Cu₂InGaW₄O₁₆ in C2
functional: DFT (LDA)
remark: doubtful
average electron effective mass: 1.92 m_0

PtMn in P4/mmm
functional: DFT (r2SCAN)
remark: not the ground state
average volume per atom: 15.0 Å^3/atom
lab value: volume 14.66 Å³/atom (diffraction)

hexagonal close-packed Pt
functional: DFT-PBE
average volume per atom: 15.7 Å^3/atom
lab value: Pt (Fm-3m): volume 15.08 Å³/atom (diffraction)

MgZn3S3Te in Amm2
functional: MACE-MPA-0 (machine-learned potential)
average volume per atom: 23.1 Å^3/atom

K₂NaCl₃ in P3̄m1, Hg_Na, site fraction 1/4
functional: revPBE
remark: doubtful: it includes the strain energy of another functional's geometry
substitution energy E_sub: 3.29 eV

In₂AlP₂Sb in Imm2, (100) facet, 10.5 Å thin film
functional: PBEsol+D3(BJ)
remark: doubtful: it includes the strain energy of another functional's geometry
surface energy γ: 0.87 J m-2

TiPdSi₂ in Pmc2₁, (010) facet, 9.5 Å thin film
functional: PET-OMat-S (machine-learned potential)
surface energy γ: 1.28 J m-2

W₂Ge₃ in I4/mmm, neutral Ge_W, calculated in a cell of 25 atoms
functional: PW91
electronic density of states near the Fermi level (within about 0.4 eV): 0.524 states/eV per atom

SnSi₃O₈ in Cmmm, Al_Si (site 1 of 2), site fraction 1/6
functional: DFT (LDA)
lattice parameter a: 6.046 Å
b lattice parameter: 6.181 Å
unit-cell edge length c: 5.687 Å
average distance from the impurity site to the 6 nearest atoms: 1.889 Å
relative change in volume per atom: 1.696 %

sinoite (Si₂N₂O)
functional: SCAN
average electron effective mass: 0.46 m_0

SnGeO₄ in Cmmm
functional: DFT (r2SCAN)
remark: doubtful: it includes the strain energy of another functional's geometry
heat of formation: -1.83 eV/atom

BiSb₃Te₆ in Cm
functional: DFT (r2SCAN)
theoretical occupied-unoccupied gap: 0.138 eV

rhombohedral GeSe in R3m, (11-20) surface, 11.7 Å film
functional: DFT-PBE
electron affinity χ: 4.01 eV
lab value: GeSe (Pnma): electron affinity 4.27 eV (ionisation energy less the band gap)

TiRh in P6̄m2, (112̄0) facet, 5.7 Å thin film
functional: PET-MAD-S 1.6 (machine-learned potential)
surface energy γ: 2.18 J m-2

GaAlSb₂ in R3m, Cd_Al, site fraction 1/7
functional: DFT (r2SCAN)
remark: doubtful: it includes the strain energy of another functional's geometry
substitution energy E_sub: 0.89 eV

Ge₁₅Si in Pm, neutral V_Ge (site 15 of 15), supercell of 32 atoms, under silicon-rich conditions
functional: DFT (LDA)
remark: doubtful: it includes the strain energy of another functional's geometry
E_f: 2.28 eV

TiSnSi₈C₁₀ in R3m
functional: PET-OMat-S+D3(BJ) (machine-learned potential)
heat of formation: -0.10 eV/atom

SnGe₂SiO₈ in C2
functional: MACE-MPA-0 (machine-learned potential)
GH: 22.24 GPa
Young's modulus E in the Hill approximation: 45.85 GPa
maximum zone-centre vibrational frequency of the computational cell: 987.6 cm^-1
Poisson's ratio (Voigt–Reuss–Hill average): 0.031
longitudinal sound velocity vl (polycrystalline): 3.657 km/s
S-wave velocity of the polycrystalline material: 2.544 km/s

MgZnO₂ in P3m1, neutral V_Zn (site 1 of 3), calculated in a cell of 48 atoms
functional: r2SCAN+D3(BJ)
total spin moment ms of the cell: 1.991 μB
largest local magnetic moment (spin contribution): 0.192 μB

InGaTe₂ in P4/mmm, Pb_In, doped with 25% lead
functional: DFT (r2SCAN)
lattice parameter a: 4.333 Å
unit-cell edge length c: 6.099 Å
average distance from the impurity site to the 6 nearest atoms: 3.127 Å
relative change in volume per atom: 2.361 %

LuBi, (001) film, about 12 Å thick
functional: DFT-PBE
theoretical band gap Eg: 0.00 eV

In₄NPAs₂ in Cm, (010) facet, 4.1 Å thin film
functional: PET-OMat-S (machine-learned potential)
surface energy γ: 0.37 J m-2

Na₃Cl₂I in P3̄m1, Se_I, site fraction 1/4
functional: PBE+D3
remark: doubtful: the moment doesn't fit the electron count, so bands are partly filled on this k-mesh
total spin moment ms of the cell: 0.780 μB
largest local magnetic moment (spin contribution): 0.641 μB

CaCoNiP₂ in I4̄m2, (100) facet, 5.7 Å thin film
functional: DFT-PBEsol
net magnetization: 0.00 Bohr magnetons per atom

GaAl2As3 in Imm2, (010) surface, 6.1 Å film
functional: SCAN
theoretical band gap Eg: 0.59 eV

Mo, (111) thin film, thickness ≈ 10 Å, Ag substituted for the outermost Mo
functional: DFT (r2SCAN)
theoretical band gap Eg: 0.00 eV

α-Ge, (110) facet, d_slab = 10.0 Å, hydrogen termination
functional: DFT-PBEsol
electron affinity χ: 3.68 eV

ZnS, (110) thin film, thickness ≈ 10 Å, Se substituted for the outermost S
functional: HSEsol
theoretical band gap Eg: 3.18 eV

monoclinic NbTe₂ in C2/m, neutral V_Te (site 2 of 3), supercell of 27 atoms, under niobium-rich conditions
functional: DFT-PBEsol
E_f: 1.54 eV

In in Cmce, (001) facet, 10.1 Å thin film
functional: MACE-MPA-0 (machine-learned potential)
surface energy γ: 0.29 J m-2
lab value: In (I4/mmm): mean surface energy 0.63 J/m² (generally measured just below melting point)

Ti₂CN in R3̄m, neutral V_C, calculated in a cell of 28 atoms
functional: DFT (LDA)
electronic density of states near the Fermi level (within about 0.4 eV): 0.311 states/eV per atom

Cu₂AlGaS₄ in I4̄
functional: hybrid DFT (HSE06)
theoretical max. energy gap near EF: 2.610 eV
theoretical occupied-unoccupied gap: 2.610 eV